Calculated properties

tetragonal Ta4W2OsSi2 (I4/mcm, tetragonal), nonmagnetic calculation by GGA-PBE → V/N 16.3 Å3/atom
monoclinic plumbous bromide (PbBr2) (P21/c, monoclinic) by HSEsol → V/N 33.2 Å3/atom; vs experiment: PbBr2 (Pnma): volume 30.32 Å³/atom (diffraction)
Ba2Ni2GeP (Pnma) by r2SCAN+rVV10 → V/N 23.4 Å3/atom
trigonal Cu2HfS3 (P31m, trigonal) by GGA-PBE → V/N 18.2 Å3/atom
cubic BaNdCr2O6 (Fm-3m, cubic) by GGA-PBE → V/N 11.8 Å3/atom
cubic Ti6RhGa (Pm-3, cubic) by GGA-PBE → V/N 16.1 Å3/atom
monoclinic K6O(O2)2 (C2/m, monoclinic) by GGA-PBE → V/N 20.8 Å3/atom
cubic LiMgF3 (Im-3, cubic) by r2SCAN meta-GGA → V/N 10.2 Å3/atom
monoclinic ordered Cd0.5Zn0.5Cl2 (P21/m, monoclinic) by r2SCAN+rVV10 → V/N 24.1 Å3/atom
TmPt3 (Pm-3m) by r2SCAN meta-GGA → V/N 16.7 Å3/atom; vs experiment: volume 16.48 Å³/atom (diffraction)
(C4N2Cl4)(Cl2)2 (P-1) by r2SCAN+D4 → V/N 21.3 Å3/atom
Ca2Cr2Ge2C (I4/mmm) by r2SCAN+rVV10 → V/N 17.6 Å3/atom
rhombohedral Li4Ba5Cd2S9 (R3m, rhombohedral) by r2SCAN+rVV10 → V/N 25.9 Å3/atom
hexagonal ThIrZn (P-62m, hexagonal) by r2SCAN meta-GGA → V/N 20.4 Å3/atom
hexagonal CsTaSe3 (P63/mmc, hexagonal) by r2SCAN+rVV10 → V/N 29.8 Å3/atom
Hf2Os2Ir4B (I4/mmm) by r2SCAN meta-GGA → V/N 14.5 Å3/atom